ordered InP0.5As0.5 (P-4m2), +1.5% [001] uniaxial strain
functional: DFT (PBEsol)
lattice constant a: 4.211 Å
lattice constant c: 6.070 Å
density: 5.177 g/cm³
mean distance to the nearest neighbour: 2.581 Å
shortest distance from As to its first shell of neighbours: 2.625 Å
longest distance from As to its first shell of neighbours: 2.625 Å

ordered Hf0.4Zr0.6C (R-3m), -1% equibiaxial strain in (10-10)
functional: DFT (PBE)
volume: 12.7 Å³/atom

B-Ta2O5 (C2/c), +1.2% equibiaxial strain in (001)
functional: SevenNet-0 (machine-learned potential)
energy relative to the unstrained cell: 2.494 meV/atom
mean in-plane stress, positive in tension: 2.666 GPa

In2GaBAs4 (I-4), +2% biaxial strain in the (100) plane
functional: HSE06@PBE
calculated smallest direct gap: 0.834 eV

Sn2HfTiO6 (Fm-3m), on the lattice of Pb2HfTiO6
functional: r2SCAN meta-GGA
electron effective mass: 0.26 m_e

TaNbVSi6 (P2)
functional: SevenNet-l3i5 (machine-learned potential)
bulk modulus: 186 GPa

AlPN2, two-dimensional (2D) nanosheet, biaxial strain ε_∥ = -0.8%
functional: DFT (PBE)
electron effective mass: 0.31 m_e

Co2GeSi (Pmn21)
functional: DFT-LDA
density of states within about 0.2 eV of the Fermi level: 0.723 states/eV per atom
largest spin moment on one atom: 0.003 μB

Zr3C2 (P6_3/mmc), 8 GPa
functional: PET-OMat-S (machine-learned potential)
volume: 15.2 Å³/atom

PdNiGe2 (Pmc2_1), -3% equibiaxial strain in (001)
functional: r2SCAN meta-GGA
density of states within about 0.2 eV of the Fermi level: 0.276 states/eV per atom
energy relative to the unstrained cell: 13.62 meV/atom
mean in-plane stress, positive in tension: -4.574 GPa

Ge2SbAlSe5 (P3m1)
functional: rev-vdW-DF2
density: 5.437 g/cm³
mean distance to the nearest neighbour: 2.712 Å
lattice constant a: 3.910 Å
lattice constant c: 15.89 Å
mean distance from the Se site to its first shell of neighbours: 2.793 Å

LiBSe2 (Cm), 5 GPa
functional: DFT (PBEsol)
lattice constant a: 7.146 Å
lattice constant b: 3.258 Å
lattice constant c: 6.016 Å
density: 4.370 g/cm³
mean distance to the nearest neighbour: 2.049 Å

GaAl2N3 (Cm), [100] axis strained by -3.6%, remaining dimensions unchanged
functional: PBE+D3(BJ)
calculated band gap: 3.43 eV
measured: GaAl2N3 (alloy, P63mc): band gap = 4.87 eV (film, optical transmittance and reflectance)

Mg5Cd3S8 (P222), +1% uniaxial strain along [100]
functional: DFT (PBE)
calculated band gap: 2.40 eV

ordered Sc0.75In0.25N (Cmmm)
functional: PET-MAD-S 1.6 (machine-learned potential)
volume: 11.7 Å³/atom

CSi7 (Amm2), +0.5% [010] uniaxial strain
functional: DFT (PBEsol)
lattice constant a: 3.631 Å
lattice constant b: 7.402 Å
lattice constant c: 10.35 Å
density: 2.490 g/cm³
mean distance to the nearest neighbour: 2.143 Å
shortest distance from C to its first shell of neighbours: 1.991 Å

NiAs-type CrTe (P6_3/mmc), +2.4% equibiaxial strain in (11-20)
functional: r2SCAN meta-GGA
density of states within about 0.2 eV of the Fermi level: 0.364 states/eV per atom
spin polarisation near the Fermi level: 100 %
largest spin moment on one atom: 3.951 μB
energy relative to the unstrained cell: 6.533 meV/atom
mean in-plane stress, positive in tension: 1.831 GPa
measured: unstrained CrTe (NiAs type, P63/mmc): ordered moment = 2.45 μB (for Cr)

Pb3SSe2 (P-3m1)
functional: DFT-LDA
lowest optical phonon at the zone centre (negative if imaginary): -96.19 cm⁻¹

Co2PtNi (P4/mmm)
functional: RPBE
bulk modulus: 196 GPa

BaS (Fm-3m), keeping the PbS lattice
functional: HSE06 hybrid DFT
calculated smallest direct gap: 2.707 eV
measured: unstrained BaS (NaCl type, Fm-3m): smallest direct gap = 3.94 eV (single crystal, 2 K, direct gap at X point)

CoAgAl5 (Cm)
functional: r2SCAN meta-GGA
calculated band gap: 0.00 eV

In2Al3NP4 (Cm)
functional: DFT (PBEsol)
shortest distance from N to its first shell of neighbours: 2.060 Å
longest distance from N to its first shell of neighbours: 2.209 Å

VO2, sheet
functional: DFT (PBE)
mean distance to the nearest neighbour: 1.950 Å
height between the outermost atoms: 2.271 Å
lattice constant a: 2.746 Å
mean distance from the V site to its 6 nearest neighbours: 1.950 Å

B2 VFe
functional: DFT (PBEsol)
elastic constant C12: 204.9 GPa
elastic constant C44: 75.24 GPa
largest spin moment on one atom: 0.903 μB
Poisson's ratio (Hill average): 0.378
longitudinal speed of sound in a polycrystal: 6.424 km/s
transverse speed of sound in a polycrystal: 2.841 km/s
measured: ordered moment = 0.9 μB (for Fe, ordered alloy, sublattice average, slight atomic disorder, neutron diffraction)